{"formula": "Ba-122 (As2BaFe2)", "experimental value": "volume 20.43 Å³/atom (293 K, diffraction)", "xc": "GGA-PBE", "V/N [A^3/atom]": 20.2}